DFT results

Compound; Symmetry; Case; Theory; Remark; Result; observed
WSSe; P3m1; -; PBE+D3(BJ); -; formation energy per atom -0.74 eV per atom; -
fluorite-type CoSi2; Fm-3m; (111) surface, 9.2 Å film; GGA-PBEsol; -; E_vac − EF 5.25 eV; CoSi2 (Fm-3m): work function = 4.4 eV
(110)-oriented xenotime YPO4 surface; I41/amd; slab thickness = 4.9 Å; r2SCAN+rVV10; -; E_vac − E_CBM 2.60 eV; -
ordered GaTe0.5Se0.5; P3m1; freestanding sheet, 3-layer; HSE06@PBE; -; theoretical E_gap 1.35 eV; GaTe0.5Se0.5 (alloy, monoclinic, C2/m): band gap = 1.8 eV (nanostructure, photoluminescence)
(010)-oriented LaYSc2O6 surface; Cm; slab thickness = 6.9 Å; GGA-PBEsol; -; VBM depth below vacuum 4.50 eV; -
Hf2ZrSe6; C2/m; substitutional Te on the Se site (Te_Se) (next to 3 Hf), substitution level 1/36; PBE+D3(BJ); -; substitution energy E_sub 0.85 eV; -
(11-20)-oriented Ga2AlSb3 surface; P3m1; slab thickness = 6.6 Å; PET-MAD-S 1.6 (machine-learned potential); -; surface energy 0.62 J/m2; -
(010)-oriented RbCuBr3 surface; Pbcn; slab thickness = 12.2 Å; LDA; "not the ground state; doubtful"; E_vac − EF 5.07 eV; -
ordered LiTa0.5Nb0.5O3; R3; -; PET-OMat-S+D3(BJ) (machine-learned potential); -; "highest Gamma-point phonon wavenumber of the calculated cell 880.8 cm⁻¹; mixing energy relative to LiTaO3 and LiNbO3 in the R3c structure 2.648 meV per atom"; -
B2O3; R-3c; freestanding sheet, 2-layer; HSE06@PBE; -; theoretical E_gap 7.12 eV; bulk B2O3 (phase not stated): band gap = 9.0 eV
TaW3Se8; Pmm2; neutral W interstitial, 24-atom cell; PBE+D3(BJ); -; maximum atomic displacement in the host lattice 1.022 Å; -
ZrHfN2; P4/mmm; neutral Hf-on-Zr antisite, 32-atom cell, from the pure elements; PET-OMat-S (machine-learned potential); -; energy of formation -0.04 eV; -
α-Sn; Fd-3m; (111) surface, 15.1 Å film, hydrogen-capped; GGA-PBE; doubtful: it includes the strain energy of another functional's geometry; E_surf with the bulk solid and H2 molecules as reference states 0.335 J/m2; -
HfTiO4; Pmc21; (110) surface, 3.6 Å film; LDA; doubtful: it includes the strain energy of another functional's geometry; surface energy 0.57 J/m2; -
ordered MoS0.5SeTe0.5; P21/m; -; r2SCAN+D3(BJ); -; mean interlayer spacing ⟨d⟩ 6.766 Å; -
(110)-oriented Ta2MoCo surface; Fm-3m; slab thickness = 4.4 Å; GGA-PBE; -; E_vac − EF 4.08 eV; -